Calculated properties

Within GGA-PBEsol, Br1 Cl2 K3 [P6̄m2, #187] (in the Rb₃Cl₂Br lattice) is found to have a calculated band gap of 3.92 eV.
NaMgAs (sodium magnesium arsenide) [P4/nmm, #129] (+2.4% equibiaxial strain in (001), other strain components zero) was studied in PBE0@PBE, where its calculated band gap equals 2.11 eV.
HfZrO₄ (hafnium zirconium oxide) [P4̄m2, #115] (-2.25% equibiaxial strain in (001), other strain components zero) was studied in HSE06@PBE, where its calculated band gap equals 6.37 eV.
Ge1 O16 Si6 Sn1 [C2, #5] (+2% equibiaxial strain in (010), other strain components zero) was studied in HSE06@PBE, where its calculated band gap equals 5.83 eV.
Within PBEsol0, BaNaAgSnSe4 [C2] (at 1 GPa) is found to have a calculated band gap of 2.18 eV.
Within GGA-PBE, NaSn₂As₂ (sodium tin arsenide) [R3̄m, #166] (at a pressure of 2 GPa) is found to have a calculated band gap of 0.00 eV. Measurements on NaSn2As2 (R-3m) at ambient pressure find a band gap of 0 eV (metallic, no gap).
Within PBE0, La3 N3 O4 Ti2 [I4̄m2, #119] (ε_biax = -3% in the (001) plane) is found to have a calculated band gap of 3.21 eV.
Hf3TiSe8 [P-4m2] was studied in GGA-PBE (remark: doubtful: the gap is so narrow that the bands may be crossed or inverted), where its calculated band gap equals 0.08 eV.
Within GW (G0W0@PBEsol), rutile GeO₂ [P4₂/mnm, #136] is found to have a calculated band gap of 3.67 eV. Experimentally, GeO2 (P42/mnm) has a band gap of 4.68 eV (rutile, 10 K, optical absorption).
Within PBE+D3(BJ), S4 Se4 Sn3 Ti1 [P3m1, #156] (ε_[0001] = -1%, uniaxial) is found to have a calculated band gap of 0.16 eV.
Within LDA, L10 MnGa [P4/mmm, #123] (at a pressure of 9 GPa) is found to have a calculated band gap of 0.00 eV.
B3SbP2 [Cc] was studied in PBE0@PBE, where its calculated band gap equals 2.20 eV.
Within PBE+U, Pb₂HfTiO₆ (lead hafnium titanium oxide) [Pmm2, #25] (+1.6% equibiaxial strain in (001), other strain components zero) is found to have a calculated band gap of 2.39 eV.
Mo1 S2 Se2 Sn1 [P3m1, #156] (+1.6% equibiaxial strain in (0001), other strain components zero) was studied in r2SCAN+rVV10, where its calculated band gap equals 0.00 eV.
ZrPtS₄ (zirconium platinum sulfide) [C2/m, #12] (ε_[001] = +0.8%, uniaxial) was studied in LDA, where its calculated band gap equals 0.25 eV.
orthorhombic perovskite NaMgF₃ (ε_biax = +1.5% in the (001) plane) was studied in PBEsol0, where its calculated band gap equals 9.88 eV.